With DFT (PBEsol), we obtain for B2 Co1 Fe1 [P2_1/m] (+3.6% shear deformation between [100] and [010]) a mean nearest-neighbor separation of 1.934 Å, a shortest Co–neighbor distance in the first coordination shell of 2.071 Å and a largest Co–ligand distance in the first coordination shell of 2.119 Å.
Calculations on Sn3Ge2Si [Cm] (-1.2% uniaxial strain along [100]) with r2SCAN meta-GGA yield a density of states within about 0.2 eV of the Fermi energy of 0.036 states/eV per atom, a strain energy of 1.507 meV/atom and a uniaxial stress σ (positive in tension) of -1.328 GPa.
With DFT (PBEsol), we obtain for As2 Ga3 Sb1 [Imm2] (+0.75% (001) biaxial strain) a cell length a of 4.144 Å, a unit cell dimension b of 12.42 Å, a lattice parameter c of 5.766 Å, a ρ of 5.381 g/cm³, a mean nearest-neighbor separation of 2.486 Å and a shortest Ga–neighbor distance in the first coordination shell of 2.461 Å.
Calculations on Cl6 Cs2 Pb1 Sn1 [P4/mmm] with MACE-MPA-0 (machine-learned potential) yield an atomic volume of 37 A^3/atom.
In the lab, unstrained GaAs (F-43m) shows a highest zone-centre phonon of 268.2 cm⁻¹ (far-infrared ellipsometry). With MACE-MPA-0 (machine-learned potential), we obtain for GaAs [R-3m] (on the lattice of GaP) (remark: without LO-TO splitting) an ω_max(Γ) of 298 cm-1.
Calculations on Cd1 Te5 [Pmna] (-0.5% axial strain in the [010] direction) with PBE+D3(BJ) (remark: doubtful) yield a strain energy of 0.181 meV/atom.
Experiment gives unstrained BaTiO3 (P4mm) a volume of 12.86 Å³/atom (diffraction). With CHGNet 0.3.0+D3(BJ) (machine-learned potential), we obtain for tetragonal barium titanate [P4mm] (-1.5% (100) biaxial strain) an atomic volume of 13 A^3/atom.
Calculations on B2 ruthenium aluminide [Pm-3m] (-1.2% axial strain in the [001] direction) with SevenNet-l3i5 (machine-learned potential) (remark: without LO-TO splitting) yield an ω_max(Γ) of 241 cm-1.